When Cd₃ZnTe₄ [P3m1] is calculated with HISS, the computed band gap is 1.95 eV. We ran r2SCAN on CaSnPbTe₃ [Imm2] and found that its lattice constant a is 4.559 Å, its lattice constant b is 6.428 Å, its lattice constant c is 13.72 Å, its density is 6.188 g/cm³ and its mean distance to the nearest neighbour is 3.196 Å. We ran PBEsol on Ba₂Ta₂O₇ [Imma] (shear strain of +1.2% between the [001] and [010] directions) (remark: without LO-TO splitting) and found that its top optical phonon is 842 cm⁻¹. When WAl₅ [R32] is calculated with r2SCAN (remark: without LO-TO splitting), the top optical phonon is 416 cm⁻¹. We ran optB88-vdW on 4H hexagonal metallic silver and found that its lowest optical phonon at the zone centre (negative if imaginary) is 41.14 cm⁻¹. We ran HSE06+BSE on tetragonal yttrium oxide fluoride and found that its binding energy of the lowest direct exciton is 1.049 eV, its energy of the lowest bright exciton is 6.109 eV and its refractive index at 589 nm with excitons is 1.894. When it is measured, the refractive index is 1.682 (tetragonal, at 589 nm, least principal value). When SrCuCl₄ [I4/mcm] is calculated with PBEsol (remark: not the ground state), the net moment is 0.17 μB per atom. We ran DD-r2SCANH on K₃F₂Br [Immm] (+1.5% uniaxial deformation along [100]) and found that its computed smallest direct gap is 8.441 eV. We ran HSE06 on In₂GaP₂Bi [Cm] and found that its computed band gap is 0.00 eV. When Ga₃AlP₂As₂ [R3m] (+1% isotropic strain within the (112̄0) plane) is calculated with r2SCAN, the volume is 21.8 Å³ per atom. We ran HSE06 on TiNiGa [P6̄2m] (-0.5% isotropic strain within the (101̄0) plane) and found that its volume is 13.5 Å³ per atom. As measured, unstrained TiNiGa (P-62m) has a volume of 14.08 Å³/atom (diffraction). When Zr₂Al₃Ge [Pmm2] is calculated with r2SCAN, the computed band gap is 0.00 eV.